Simulation summary

[DFT (r2SCAN)] AuRhMgSc (F-43m): reflectance at a wavelength of 450 nm = 41 %, reflectance at a wavelength of 550 nm = 41 %, reflectance at a wavelength of 633 nm = 58 %, reflectance at a wavelength of 650 nm = 62 %
[DFT (r2SCAN)] LaCoZn (P-62m): average net Bader charge per La atom = 1.19 e, average net Bader charge per Co atom = -0.80 e, average net Bader charge per Zn atom = -0.39 e
[r²SCAN + SOC] jarlite-type Al6Sr7Na2F34: valence-band spin splitting = 0.00 meV, spin-splitting coefficient αVB = 0.00 eV Å, SOC-induced conduction-band spin splitting = 0.00 meV, CB spin-splitting coefficient α = 0.00 eV Å
[DFT (r2SCAN)] Nb10Si6B (P-31m): plasma frequency ωp = 3.10 eV, root-mean-square Fermi velocity = 3.78 ×10⁵ m/s, λ × ρ0 = 20.4 ×10⁻¹⁶ Ω m², lowest plasma frequency ωp = 2.98 eV, plasma frequency along the direction where it is highest = 3.15 eV, product of resistivity and electron mean free path along the most favourable axis = 19.7 ×10⁻¹⁶ Ω m²
[DFT (r2SCAN)] Ru2MgLa2 (C2/c): absorptive part ε2 of the interband dielectric function averaged from 800 to 2500 nm = 33
[hybrid DFT (HSE06)] SrGeTe3 (P21/c): calculated energy gap = 0.95 eV
[DFT (r2SCAN)] SrCaLa2Ir (P4/mmm): ρλ along the worst axis = 42.6 ×10⁻¹⁶ Ω m²
[DFT (r2SCAN)] Zn3Sc4Si (R-3m): volume per atom = 18.1 Å³/atom
[r²SCAN+rVV10] NbTlH2Cl8 (P-1): energy above hull (E_hull) = 14 meV per atom, cohesion energy = 3.24 eV/atom, calculated density = 3.39 g cm⁻³, ΔHf (incl. SOC) = -1.202 eV/atom
[DFT (r2SCAN)] GeP3 (R-3m): germanium 4s occupation number per atom = 1.6, germanium 4s band centre (filled states only, Fermi level at zero) = -8.27 eV, germanium 4p occupation number per atom = 2.4, germanium 4p band centre (filled states only, Fermi level at zero) = -4.62 eV, phosphorus 3p occupation number per atom = 3.3, phosphorus 3p band centre (filled states only, Fermi level at zero) = -4.64 eV
[DFT (r2SCAN)] AuYBaS3 (Cmcm): DOS effective mass md* of the conduction band = 1.0 m₀, effective density of states in the conduction band at 300 K = 2.6e+19 cm^-3, energy separation between the two lowest conduction bands = 0.13 eV, effective hole mass = 0.99 m₀, density-of-states mass md* for holes = 1.1 m₀, NV (300 K) = 2.9e+19 cm^-3
[DFT (r2SCAN)] MnGe (P6/mmm): m(Mn) = 2.43 μ_B; vs measured: MnGe (B20, P213): ordered moment 1.81 μB (for Mn, neutron powder diffraction)
[r²SCAN+rVV10] TlMgAsO4·6H2O (Pmn21): electron effective mass along a = 0.95 m₀, effective electron mass in the c direction = 1.6 m₀, effective mass of electrons along the crystallographic b axis = 1.7 m₀
[r²SCAN+rVV10] C20H14F4N4O2 (P-1): electron band mass = 6.10 m₀
[r²SCAN+rVV10] Ba12PdPt5 (C2/m): ρλ along the worst axis = 43.8 ×10⁻¹⁶ Ω m²
[DFT (r2SCAN)] Al2Au4AgMn (R-3m): plasma frequency ωp = 5.82 eV, root-mean-square Fermi velocity = 8.35 ×10⁵ m/s, λ × ρ0 = 13.5 ×10⁻¹⁶ Ω m², lowest plasma frequency ωp = 5.02 eV, plasma frequency along the direction where it is highest = 6.18 eV, product of resistivity and electron mean free path along the most favourable axis = 12.1 ×10⁻¹⁶ Ω m²
[DFT (r2SCAN)] AuZrGe2 (P4/nmm): width of the photon-energy range with hyperbolic dispersion = 0.00 eV, absorptive part ε2 of the interband dielectric function averaged from 800 to 2500 nm = 43
[r²SCAN+rVV10] K2SnCl4F2 (C2/m): energy above hull (E_hull) = 16 meV per atom, cohesion energy = 3.56 eV/atom, calculated density = 2.93 g cm⁻³, ΔHf (incl. SOC) = -2.190 eV/atom
[DFT (r2SCAN)] LaSc2S4 (Cmcm): elastic modulus c44 = 37.4 GPa, elastic modulus c55 = 51.0 GPa, elastic modulus c66 = 65.6 GPa
[DFT (r2SCAN)] Fe (R-3m): relative change in magnetic moment per unit volumetric strain, (dM/M)/(dV/V) = 0.61, bulk modulus −V(∂P/∂V) = 151 GPa; vs measured: Fe (Im-3m): bulk modulus 169.8 GPa (293 K, soft iron)
[r²SCAN+U shifted to the HSE06 gap] UCrSr2O6 (P21/c): refractive index along the b axis at 589 nm = 2.11, principal refractive index at 589 nm (axis inclined 7° to c) = 2.11, refractive index at 589 nm nearly normal to the bc plane = 2.12
[DFT (r2SCAN)] NpCd2CuO6 (C2/m), 237Np Mössbauer spectrum: Np IS vs. NpAl2 = -59 mm/s
[DFT (r2SCAN)] Rh2CaGe (P63/mmc): real part of the relative permittivity at 633 nm = -5.0, imaginary part of the relative permittivity at 633 nm = 19
[DFT (r2SCAN)] Gd2Sc2Ge2O (I4/mmm): germanium 4s occupation number per atom = 1.4, germanium 4s band centre (filled states only, Fermi level at zero) = -8.65 eV, germanium 4p occupation number per atom = 3.3, germanium 4p band centre (filled states only, Fermi level at zero) = -2.33 eV, oxygen 2p occupation number per atom = 4.9, oxygen 2p band centre (filled states only, Fermi level at zero) = -6.57 eV